| compound | symmetry | method | remark | result | experiment |
|---|---|---|---|---|---|
| BaCuSb | P6₃/mmc, no. 194 | r²SCAN | −0.40 eV on another face | adsorption energy E_ads of H at the r2SCAN level -0.719 eV | - |
| Bi₄Sb₂Se₉ | P3̄m1, no. 164 | r2SCAN+rVV10 | - | bulk elastic modulus 35 GPa | - |
| CaHgPb | P63mc | r2SCAN+rVV10 | - | average volume per atom 27 Å³ per atom | CaHgPb (P63/mmc): volume = 25.62 Å³/atom (diffraction) |
| LaZrSbO6 | P312 | r2SCAN+rVV10 | - | bulk elastic modulus 140 GPa | - |
| weberite-type Ho₃TaO₇ | - | r²SCAN | - | average volume per atom 13 Å³ per atom | - |
| RbErZnSe₃ | Cmcm, no. 63 | r2SCAN+rVV10 | - | modulus of rigidity (G) 19 GPa; Young's modulus of elasticity 47 GPa | - |
| niobyl phosphate | P4/n, no. 85 | r²SCAN | - | ΔE_f -2.7 eV/atom | - |
| BaInPb | P6₃/mmc, no. 194 | r2SCAN+rVV10 | - | mass density 7.26 g/cm3; formation energy ΔE_cp relative to the most competing phases -14 meV atom⁻¹; E_coh per atom 3.33 eV/atom; total density of states (TDOS) at E_F 0.10 per eV per atom | - |